Calculated properties

A (100) slab of yttrium manganese iron germanide (YMnFeGe₂) (#119) (5.8 Å slab) was studied in PBEsol+DMFT, where its calculated band gap equals 0.0 eV.
Within HSE, Nb₄BSi (101) (#124) (5.7 Å slab) is found to have a calculated band gap of 0.0 eV.
LaIr₂B₂C (100) (#139) (5.8 Å slab) was studied in HSE, where its calculated band gap equals 0.0 eV.
Within HISS, the (010) surface of MgHg2Te3 (Cc) (20.6 Å film) is found to have a calculated band gap of 1.6 eV.
Within HSE, the (110) surface of PbZrO3 (P21/c) (8.7 Å film) is found to have a calculated band gap of 3.1 eV.
Within HSEsol, the (11-20) surface of Al4AsSb3 (P3m1) (6.4 Å film) is found to have a calculated band gap of 1.2 eV.
the Cu-Au-Sn compound CuAuSn (#216) was studied in HSE, where its calculated band gap equals 0.0 eV.
A (110) slab of Ti-Ni-Sn compound TiNi₂Sn (#225) (6.4 Å slab) was studied in r²SCAN, where its calculated band gap equals 0.0 eV. Experiment gives bulk TiNi2Sn (Heusler, Fm-3m) a band gap of 0 eV (a metal, no gap).
A (100) slab of scandium zirconium tantalum oxide (ScZrTaO₆) (#102) (7.2 Å slab) was studied in HISS+SOC, where its calculated band gap equals 5.9 eV.
Within r2SCAN+rVV10, a (010) slab of barium bismuth oxide (BaBi₂O₆) (#70) (6.1 Å slab) is found to have a calculated band gap of 1.6 eV. As measured, bulk BaBi2O6 (P-31m) has an optical gap of 1.93 eV (diffuse reflectance).
Within HSE, the Hf-Ir-Pd compound Hf₂IrPd (#63) is found to have a calculated band gap of 0.0 eV.
UB12 (Fm-3m) was studied in GGA-PBEsol, where its calculated band gap equals 0.0 eV. Experiment gives UB12 (Fm-3m) a band gap of 0 eV (a metal, no gap).
Within DFT-LDA, TiTaMo2 (P4mm) is found to have a calculated band gap of 0.0 eV.
Within HSEsol+SOC, the Sc-Zr-Zn compound ScZrZn₂ (#123) is found to have a calculated band gap of 0.0 eV.
A (0001) slab of Rh-Al compound RhAl₃ (#194) (11.6 Å slab) was studied in BLYP, where its calculated band gap equals 0.0 eV.
the Sc-Ru-Ir compound Sc₂RuIr (#225) was studied in r²SCAN, where its calculated band gap equals 0.0 eV.
A (001) slab of Y-Zn-Sn compound YZn₂Sn₂ (#63) (8.6 Å slab) was studied in GGA-PBEsol, where its calculated band gap equals 0.0 eV.
The (101) surface of Tl2PtCl4Br2 (I4/mmm) (11.4 Å film) was studied in HISS, where its calculated band gap equals 3.2 eV.
Within HISS, perovskite ScCrO₃ (001) (5.0 Å slab) (remark: not the ground state) is found to have a calculated band gap of 4.3 eV.
Within HSE03, BaNiRuGe2 (I-4m2) is found to have a calculated band gap of 0.0 eV.
Ag₃AsSe₄ (100) (#31) (8.0 Å slab) was studied in HSE, where its calculated band gap equals 2.2 eV.
Within r²SCAN, the (100) surface of Ti3Pt3Ge2Si (Imm2) (6.2 Å film) is found to have a calculated band gap of 0.0 eV.
Within HSEsol, the (001) surface of RbZnI3 (C2/m) (17.5 Å film) is found to have a calculated band gap of 4.2 eV.
Within TASK, the (0001) surface of Mg3V2O8 (R-3m) (4.6 Å film) is found to have a calculated band gap of 1.2 eV. Experiment gives bulk Mg3V2O8 (Cmce) an optical gap of 3.85 eV (fundamental absorption boundary, optical absorption).